As measured, HgIn2Se4 (I-4) has a = 5.76, c = 11.8 Å. With PBE0, we obtain for mercury indium selenide [I-4, No. 82] a unit-cell parameter a of 5.948 Å and a cell parameter along the c axis of 11.663 Å. Measurements on CoF2 (P42/mnm) find a volume of 11.68 Å³/atom (diffraction). With B3LYP, we obtain for rutile cobaltous fluoride an atomic volume of 12.0 Å3/atom. Experimentally, CaTe (Fm-3m) has a = 6.345 Å (rocksalt). With r2SCAN, we obtain for rock-salt CaTe [Fm-3m] a unit-cell parameter a of 6.381 Å. With optB88-vdW, we obtain for lacunar spinel AlV4S8 [F-43m, No. 216] a spin moment per V atom of 1.08 μ_B. Calculations on In4(P2S6)3 [P21/c] with SCAN yield a unit-cell parameter a of 7.016 Å, a b-axis lattice constant of 10.577 Å, a cell parameter along the c axis of 18.334 Å and a β of 106.94 deg. Measurements on Cu3SbSe4 (I-42m) find a volume of 22.59 Å³/atom (diffraction). Calculations on Cu3SbSe4 [I-42m] with LAK yield an atomic volume of 24.1 Å3/atom. In experiments on Cs2NaFeCl6 (Fm-3m), a = 10.34 Å (295 K, powder X-ray diffraction). With r2SCAN+U+rVV10, we obtain for double perovskite Cs2NaFeCl6 [Fm-3m] a unit-cell parameter a of 10.265 Å. In experiments on TiAg (P4/nmm), the formation enthalpy is -3.199 kJ/mol (powder, direct synthesis calorimetry). With vdW-DF3-opt2, we obtain for gamma-CuTi-type TiAg a ΔEf of -0.07 eV per atom. Experiment gives HfO2 (P21/c) a smallest direct gap of 5.61 eV (monoclinic, powder, 300 K, diffuse reflectance). With HSEsol, we obtain for monoclinic HfO2 [P21/c] a calculated Eg (direct) of 5.72 eV. With r2SCAN, we obtain for Ba2GdInTe5 [Cmc21, No. 36] a ΔEf of -1.57 eV per atom. With vdW-DF-cx, we obtain for AgAuTe4 [P2/c] an aggregate shear modulus of 23.6 GPa, a Young's modulus of a randomly oriented polycrystal of 59.3 GPa, a polycrystalline Poisson's ratio ν of 0.257, a C11 of 67.3 GPa, a C12 of 33.6 GPa and a C13 of 23.9 GPa. As measured, BaAl4Se7 (Pc) has a volume of 25.32 Å³/atom (93 K, diffraction). Calculations on BaAl4Se7 [Pc] with vdW-DF2 yield an atomic volume of 28.9 Å3/atom. With revPBE, we obtain for K2Ca(CO3)2 [R-3m] a ΔEf of -1.90 eV per atom. In the lab, SiC (F-43m) shows a refractive index of 2.65 (cubic, at 589 nm). In the lab, SiC (6-layer polytype, P63mc) shows a size of the birefringence of 0.043 (at 589 nm, Thibault's sodium-light value). Calculations on zincblende carborundum with LDA (remark: of the electrons alone, at long wavelengths) yield an optical index n of 2.63 and a n_max − n_min of 0.000. Calculations on K2Cd(CN)4 [Fd-3m] with r2SCAN yield an aggregate shear modulus of 3.19 GPa, a Young's modulus of a randomly oriented polycrystal of 9.00 GPa, a polycrystalline Poisson's ratio ν of 0.412, a C11 of 22.1 GPa, a C12 of 14.4 GPa and a C13 of 14.4 GPa. In the lab, LiF (Fm-3m) shows a zone-centre TO phonon of 307 cm⁻¹ (cubic). Calculations on lithium fluoride [Fm-3m, No. 225] with BEEF-vdW yield a Γ-point TO mode frequency of 262 cm^-1.